DFT results

orthorhombic SiO2 (Ibam), at 6 GPa; PET-MAD-S 1.6+D3(BJ) (machine-learned potential) (remark: without LO-TO splitting); top zone-centre optical mode: 1066 1/cm [measured: SiO2 (rutile (stishovite), P42/mnm) at ambient pressure: highest zone-centre phonon 967 cm⁻¹ (Raman scattering)]
monoclinic ordered MnS0.8Se0.2 (Cm), on the lattice of Cd5S4Se; SevenNet-0 (machine-learned potential) (remark: without LO-TO splitting); top zone-centre optical mode: 240 1/cm
Hf2VRu (P4/mmm); SevenNet-l3i5 (machine-learned potential) (remark: not the ground state; without LO-TO splitting); top zone-centre optical mode: 216 1/cm
tetragonal Cd2Hg2ZnS5 (I-4m2), -1.5% biaxial strain in the (001) plane; Stillinger-Weber (force field) (remark: without LO-TO splitting); top zone-centre optical mode: 437 1/cm